Simulation summary

At the MACE-MPA-0 (machine-learned potential) level, O₇Sc₂SiTi (Cm) shows an E_f of -3.39 eV/atom.
According to HSE06@PBE, Cl₆K₅Rb(010) surface (C2/m) (6.7 Å film) has a conduction band minimum below the vacuum level of 1.35 eV.
At the PBE+D3(BJ) level, NbMoS4 (Cm) shows a mean interlayer d-spacing of 5.836 Å.
At the DFT-PBEsol level, copper substituting for nickel in fluorite-type NiSi₂ (25% Cu) shows a cell parameter a of 5.450 Å, a mean dopant–neighbour distance over the 8 closest atoms of 2.391 Å and a volumetric strain based on volume per atom of 3.284 %.
According to MACE-MPA-0 (machine-learned potential), a neutral oxygen vacancy in Cs₂HgO₂ (I4/mmm) (under -2% of biaxial strain in the (001) plane, 25-atom cell, from the pure elements) has an E_form of 2.48 eV.
At the DFT-HSE06 level, an atomically thin sheet of BN (P6̄m2) (4 layers) shows a calculated lowest direct band-gap energy E_dir of 5.842 eV. As measured, BN (hexagonal (h-BN), P63/mmc) has a smallest direct gap of 6.4 eV (film, 300 K, photocurrent spectroscopy).
According to DFT-PBE, In6As2Sb3P (Cm) has an E_f of 0.01 eV/atom.
At the EAM (force field) level, the (111) surface of Pd (Fm-3m) (11.4 Å film) shows an E_surf of 1.22 J m-2. When Pd (fcc, Fm-3m) is measured, the mean surface energy is 2.1 J/m².
At the PBE+D4 level, a neutral N interstitial in SrAl2Si2 (P-3m1) (45-atom cell, from the pure elements) (remark: doubtful: it includes the strain energy of another functional's geometry) shows an E_form of -0.42 eV.
At the BLYP level, CoCuSi₄(112̄0) surface (R3̄m) (3.9 Å film) (remark: doubtful: it includes the strain energy of another functional's geometry) shows an E_surf of 0.68 J m-2.
According to DFT-PBE, a neutral selenium antisite on the lead site (site 6 of 6) in Pb₆SSe₃Te₂ (Pm) (24-atom cell, from the pure elements) (remark: doubtful: it includes the strain energy of another functional's geometry) has an E_form of 2.25 eV.
At the LAK level, indium substituting for tin in Cl₅KSn₂ (I4/mcm) (12.5% In) shows a total spin magnetic moment of the cell of 1 Bohr magnetons and a largest local spin magnetic moment μ_spin of 0.415 Bohr magnetons.
According to GFN1-xTB (tight binding), Ge₇Sn₃ (Cm) has a Hill-averaged shear modulus GH of 26.07 GPa and an E_VRH of 69.07 GPa.
At the DFT-PBEsol level, a neutral molybdenum antisite on the zirconium site in Mo₂Zr Laves phase (24-atom cell) shows a near-Fermi-level density of states (DOS, window half-width ≈ 0.4 eV) of 0.709 states/eV per atom.
According to r2SCAN+D3(BJ), Te substituting for Sb in Al3PAsSb (Cm) (1 in 6) (remark: doubtful: it includes the strain energy of another functional's geometry) has a substitution energy E_sub of 0.25 eV.
At the DFT-PBEsol level, a film, in (110) orientation, of CuO₂Zn (about 8 Å thick ({110} on the underlying tetragonal axes), with Ge for the outermost Cu) shows a largest local spin magnetic moment μ_spin of 0.538 Bohr magnetons.
According to DFT-PBE, a film, in (110) orientation, of AgAl₂Cu (about 8 Å thick, with Ni for the outermost Ag) has a work function Φ of 3.61 eV.
At the DFT-PBEsol level, ScZnInO4 (R3m) shows a cell parameter a of 3.392 Å and a unit cell dimension c of 26.36 Å.
At the DFT-PBE level, trogtalite (CoSe₂) shows a V/N of 16.7 Å^3/atom. Measurements on it find a volume of 16.76 Å³/atom (diffraction).
According to DFT (LDA), NaO₂Sb(001) surface (C2/c) (8.7 Å film) has an E_surf of 0.59 J m-2.
According to DFT-PBEsol, Sc₂Si₃Y₂ (P6̄m2) (remark: doubtful) has a near-Fermi-level density of states (DOS, window half-width ≈ 0.2 eV) of 0.461 states/eV per atom.
At the PET-MAD-S 1.6+D3(BJ) (machine-learned potential) level, Ga₄S₅Se (P1) shows a Hill-averaged shear modulus GH of 26.86 GPa, an E_VRH of 66.46 GPa, a highest Γ-point phonon frequency of the simulation cell of 395.6 1/cm and a ΔE_mix vs. Cc Ga₂Se₃ and Cc Ga₂S₃ of 5.573 meV per atom.
At the DFT-PBEsol level, PtPd3Ni2Si3 (Amm2) shows a wavenumber of the lowest-lying optical phonon at the Brillouin zone centre (negative if imaginary) of 83.07 1/cm.
According to DFT-PBEsol, a neutral silicon vacancy in C₂NbSi (R3m) (28-atom cell, from the pure elements) has an E_form of 3.86 eV.